Calculated properties

## Cu2CdSiS4 (I-4)
hybrid DFT (HSE06) results
theoretical least direct gap: 2.59 eV
theoretical band gap with spin-orbit coupling: 2.57 eV
experimental value: Cu2CdSiS4 (Pmn21): band gap 2.52 eV (powder, UV/Vis/NIR diffuse reflectance); Cu2CdSiS4 (orthorhombic, Pmn21): band gap 2.45 eV

## Ir8Cu4Te15 (P3m1)
r2SCAN+rVV10 results
magnetic moment: 0.00 μB per atom

## V3CuCa2Ba3O13 (P6_3/m)
DFT (r2SCAN) results
magnetic moment: 0.00 μB per atom

## MnAg2Na4Cl8 (Pmmm)
r2SCAN+rVV10 results
remark: the magnetic order is undecided
largest atomic moment: 4.46 μB
magnetisation: 0.17 T
lead of parallel spins over the best other order: 0.0 meV per magnetic atom

## ScMg2BiO6 (R3)
DFT (PBEsol) results
volume: 11.6 Å³ per atom

## AgNa2Sb (Cmcm)
DFT (r2SCAN) results
density: 4.36 g/cm³
energy above competing phases: -35 meV/atom
cohesive energy: 2.34 eV/atom

## KNbO2 (P63/mmc)
DFT (r2SCAN) results
density: 5.39 g/cm³
energy above competing phases: 20 meV/atom
cohesive energy: 5.57 eV/atom

## TiInTl3GeO10 (P2_1/m)
HSEsol results
theoretical band gap: 2.01 eV

## AlIn7As8 (P2_13)
r2SCAN+rVV10 results
shear modulus: 30 GPa
Young's modulus: 78 GPa

## Nb4S (P4/nmm)
r2SCAN+D4 results
magnetic moment: 0.00 μB per atom

## Hf3EuN5 (Cmcm)
DFT (r2SCAN) results
volume: 12.8 Å³ per atom

## Na2InGaTe4 (I-42m)
r2SCAN+rVV10 results
density: 5.19 g/cm³
energy above competing phases: 3 meV/atom
cohesive energy: 2.96 eV/atom

## Sc12V8C19 (R3m)
DFT (r2SCAN) results
bulk modulus: 185 GPa

## PdNi7Si8(02-1) surface (P-1), without spin polarization
DFT (r2SCAN) results
work function: 4.93 eV

## Ca2Sb (I4/mmm)
DFT (r2SCAN) results
density: 3.54 g/cm³
energy above competing phases: -3 meV/atom
cohesive energy: 3.30 eV/atom
experimental value: Ca2Sb (I4mm): density 3.65 g/cm³ (single crystal)

## Nb2MgPb2O10 (P2_1)
DFT (r2SCAN) results
volume: 12.5 Å³ per atom

## Re2NbN2 (P6_3/mmc)
DFT (r2SCAN) results
density: 14.65 g/cm³
energy above competing phases: 68 meV/atom
cohesive energy: 6.77 eV/atom
states at Fermi level: 0.22 per eV per atom

## VNi23Mg12O36 (Amm2)
r2SCAN+U results
bulk modulus: 196 GPa

## defect pyrochlore AgSbO3, element: Ag, temperature: 600, vacancies: 4
PET-MAD corrected by r2SCAN, by classical dynamics results
remark: an upper limit
log10 of Ag's tracer diffusion coefficient (or its upper limit) at 600 K with 4% of its sites empty, in dynamics under a potential corrected by DFT: -8.04 cm²/s
log10 of Ag's ionic conductivity (or its upper limit) at 600 K with 4% of its sites empty, in dynamics under a potential corrected by DFT: -3.26 S/cm

## Sn8Zn7Cu15PbAgS32 (P1)
r2SCANh results
density: 4.72 g/cm³

## MoSn7Ag16Se8S15Cl (P1)
r2SCAN+rVV10 results
remark: the magnetic order is undecided
largest atomic moment: 0.67 μB
magnetisation: 0.01 T
lead of parallel spins over the best other order: 0.0 meV per magnetic atom

## HfMgO3 (R3c)
HSE06, of the electrons alone, at long wavelengths results
birefringence: 0.021
refractive index: 1.915

## Re4Zn3Si5O6N10 (R3m), without spin polarization
DFT (r2SCAN) results
volume: 9.8 Å³ per atom

## Sn3O4F4 (P-4m2)
a fit to the RPA's screening (on r2SCAN's bands) results
inverse range of the screening: 1.41 Å⁻¹

## SnOs2Dy2 (C2/c)
DFT (PBEsol) results
shear modulus: 43 GPa
Young's modulus: 116 GPa

## FeHfP (Pnma)
DFT (r2SCAN) results
density: 10.80 g/cm³
energy above competing phases: 34 meV/atom
cohesive energy: 5.78 eV/atom
states at Fermi level: 0.43 per eV per atom

## Hf2TiOs2Pt2 (I4/mmm)
DFT (r2SCAN) results
theoretical band gap: 0.00 eV

## In2Ca3Si3O12 (Ia-3d)
DFT (r2SCAN) results
bulk modulus: 143 GPa

## TaZr3N4 (Pm-3m)
DFT (PBEsol) results
bulk modulus: 290 GPa

## Sc2O2Se (P-3m1)
DFT (r2SCAN) results
bulk modulus: 137 GPa

## Pr2Y3Pt2Bi (I-42m)
DFT (r2SCAN) results
bulk modulus: 60 GPa

## CsCu2PaSe4 (C2/m), (001) surface
DFT (r2SCAN) results
ionization energy: 2.60 eV